formula & symmetry & system & method & remark & result & experimental value \\
\hline
FeV2O4 & Fd-3m & - & r2SCAN & - & cell volume per atom 10.5 Å³/atom & volume = 10.79 Å³/atom (diffraction) \\
Ca3Al2Si3O12 & Ia-3d & on the r2SCAN+rVV10 structure & r2SCAN & of the electrons alone, at long wavelengths & index of refraction 1.75; optical anisotropy Δn 0.000 & refractive index = 1.735 (grossular, at 589 nm) \\
rocksalt caesium fluoride & - & - & PBE & - & incompressibility 21 GPa & bulk modulus = 23.5 GPa (rock-salt) \\
Zn$_3$P$_2$S$_8$ & No. 118 & - & rVV10 & - & ΔH$_f$ -0.49 eV per atom & - \\
thenardite-type cadmium orthosilicate & - & - & PBE & - & unit-cell parameter a 6.106 Å; cell parameter along the b axis 10.017 Å; c 11.934 Å & a = 6.011 Å (single crystal, single-crystal X-ray diffraction, on the paper's own axes) \\
antifluorite Be2B & Fm-3m & - & vdW-DF3-opt2 & - & unit-cell parameter a 4.557 Å & a = 4.663 Å (anti-fluorite, 298 K) \\
α-manganic oxide & No. 61 & - & B3LYP & - & calculated smallest direct band-gap energy E$_g$,dir 2.51 eV & Mn2O3 (ζ, perovskite, P-1): band gap = 0.45 eV (direct) \\
cubic Laves phase NdIr$_2$ & - & - & MACE-MPA-0 (a learned potential that was trained on PBE), at its own relaxed structure and not DFT's & - & cell volume per atom 19.0 Å³/atom & volume = 18.33 Å³/atom (diffraction) \\